How well do first-principles methods describe Cs2UBr6 (Fm-3m)?

### Highest zone-center phonon (calculated without LO-TO splitting)
| source | value | notes |
|---|---|---|
| r²SCAN+U | 187 cm⁻¹ | calculated |
| lab | 197 cm⁻¹ | A1g mode |

### Lattice constant a
| source | value | notes |
|---|---|---|
| PBEsol | 11 Å | calculated |
| lab | 11.07 Å | X-ray powder diffraction |